Simulation summary

compound & space group & case & method & remark & result & expt. \\
\hline
ZrRuIrSi₂ & No. 119 & - & PBEsol & without LO-TO splitting & ω_max(Γ) 536 cm-1 & - \\
CaIrNiSi₂ & No. 119 & - & vdW-DF2 & - & enthalpy of formation -0.70 eV atom⁻¹ & - \\
HgGa2S2Se2 & C2 & at 2 GPa & PBEsol+D3(BJ) & - & calculated lowest direct bandgap 1.268 eV & - \\
LuTaS₄ & No. 15 & +1% uniaxial strain along [001] & HSE06 & - & calculated energy band gap 1.21 eV & - \\
W₅MoN₆ & No. 187 & - & optB86b-vdW & - & near-Fermi-level density of states (DOS, window half-width ≈ 0.4 eV) 0.538 states/eV per atom & - \\
D1a WNi₄ & - & - & PBEsol+DMFT & - & largest lasting magnetic moment of any d shell in the paramagnetic regime 0.090 Bohr magnetons; maximum equal-time d-shell moment 1.043 Bohr magnetons; mass enhancement m*/m 1.375 & - \\
LaZnAl & No. 44 & - & optB88-vdW & - & near-Fermi-level density of states (DOS, window half-width ≈ 0.4 eV) 0.621 states/eV per atom & - \\
AlGa₃S₆ & No. 1 & - & PET-OMat-S+D3(BJ) (machine-learned potential) & - & enthalpy of formation -0.86 eV atom⁻¹ & - \\
Zn₂Si & No. 225 & - & HSE12s & without LO-TO splitting & ω_max(Γ) 230 cm-1 & - \\
geikielite (MgTiO₃) & No. 148 & -3.6% uniaxial strain along [1-100] & rigid-ion Morse (force field) & - & strain energy 11.82 meV per atom; stress along the uniaxial loading direction (positive for tension) -10.12 GPa & - \\
Cu2InGaSe2S2 & Fmm2 & -2.25% uniaxial strain along [010], other dimensions held & r2SCAN & - & lowest optical-branch frequency at the BZ center (negative for an imaginary mode) 59.07 cm-1 & - \\
Zr₃Ti₃Sn₂Si & No. 189 & - & HSE06 & - & mean atomic volume 19.7 Å3/atom & - \\
Cr₄Ga & No. 87 & - & PBEsol & - & elastic stiffness c33 412.1 GPa; elastic stiffness c44 135.2 GPa; Voigt-Reuss-Hill Poisson ratio ν_VRH 0.281; longitudinal wave speed cL in a polycrystal 7.186 km/s; polycrystalline shear wave velocity 3.962 km/s; ΘD (elastic) 580.3 K & - \\
CdZn₃S₂Se₂ & No. 156 & - & PBEsol & doubtful & mean high-frequency relative permittivity 6.803; directionally averaged lattice thermal conductivity κL at 300 K 8.776 W/m·K; κL perpendicular to c at 300 K 9.536 W/m·K; κL along the c axis at 300 K 7.257 W/m·K; lattice thermal conductivity (κxx + κyy + κzz)/3 at 300 K with one isotope per element 9.076 W/m·K; n∞ (orientational average) 2.608 & - \\
ZrMo₂C & No. 65 & on the lattice of ZrTa2C & r2SCAN & - & mean nearest-neighbor separation 2.205 Å; average of the 2 shortest interatomic distances from the Mo site 2.134 Å & - \\
W3GeSi2 & P4/mmm & - & PET-MAD-S 1.6 (machine-learned potential) & - & bulk modulus K 232 GPa & - \\
SrAu2O4 & I41/a & on the lattice of BaAu2O4 & HISS+SOC & - & calculated energy band gap 3.96 eV & - \\
CaNiF6 & R-3 & +4.5% uniaxial strain along [1-100], other dimensions held & HSE06 & - & calculated lowest direct bandgap 4.374 eV & - \\
Ca₂AuP & No. 225 & - & LDA & - & enthalpy of formation -0.98 eV atom⁻¹ & - \\
Ti₃Mn & No. 71 & at 3 GPa & r2SCAN & - & near-Fermi-level density of states (DOS, window half-width ≈ 0.2 eV) 0.717 states/eV per atom; average Fermi velocity 3.105 10⁵ m/s & - \\
cubic ZrN & - & +3% uniaxial strain along [111] & r2SCAN & - & calculated energy band gap 0.00 eV & unstrained ZrN (NaCl type, Fm-3m): band gap 0 eV (a metal, no gap) \\
AuCu₂SbS₄ & No. 121 & +1% uniaxial strain along [001] & PBEsol+D3(BJ) & - & near-Fermi-level density of states (DOS, window half-width ≈ 0.2 eV) 0.158 states/eV per atom & - \\
BaZrO₃ & No. 140 & -3% biaxial strain in the (001) plane & PBEsol & without LO-TO splitting & ω_max(Γ) 821 cm-1 & unstrained BaZrO3 (cubic perovskite, Pm-3m): highest zone-centre phonon 516 cm⁻¹ (single crystal, infrared reflectivity with Kramers-Kronig analysis) \\
LiCaCoH6 & F-43m & +2% biaxial strain in the (110) plane & MACE-MPA-0 (machine-learned potential) & - & mean atomic volume 8.9 Å3/atom & - \\
Si5C & P-6m2 & -1% uniaxial strain along [1-100] & PET-OMAD-S (machine-learned potential) & - & strain energy 0.686 meV per atom; stress along the uniaxial loading direction (positive for tension) -1.390 GPa & - \\
AlIn₆GaN₈ & No. 156 & - & r2SCAN & - & D_calc 6.468 g cm⁻³; mean nearest-neighbor separation 2.063 Å; length of lattice vector a 3.442 Å; lattice parameter c 22.46 Å; average of the 4 shortest interatomic distances from the Al site 2.005 Å & - \\
wolframite InTaO4 & P2/c & -1% biaxial strain in the (001) plane & revTPSS & - & calculated energy band gap 3.89 eV & - \\
L10 AgPd & - & 1 + 1 superlattice & AM05 & - & calculated energy band gap 0.00 eV & - \\
Rh2CoAl3 & P-3m1 & - & r2SCAN & - & near-Fermi-level density of states (DOS, window half-width ≈ 0.2 eV) 0.314 states/eV per atom; ħω_p (directional average) 4.474 eV; ħω_p,ab 4.472 eV; unscreened plasma frequency along c 4.479 eV; orientation-averaged ρλ product 18.22 10⁻¹⁶ Ω m²; product of resistivity and electron mean free path in the ab plane 18.24 10⁻¹⁶ Ω m² & - \\
CuNiSn4 & R-3m & - & HSE06 & without LO-TO splitting & ω_max(Γ) 160 cm-1 & - \\
CaLi2S2 & P-3m1 & - & rev-vdW-DF2 & - & elastic stiffness c13 27.11 GPa; elastic stiffness c33 97.03 GPa; elastic stiffness c44 39.65 GPa; Voigt-Reuss-Hill Poisson ratio ν_VRH 0.202; longitudinal wave speed cL in a polycrystal 6.795 km/s; polycrystalline shear wave velocity 4.153 km/s & - \\
NaLaLiInCl6 & R3 & - & PET-OMAD-S (machine-learned potential) & - & mean atomic volume 27.3 Å3/atom & - \\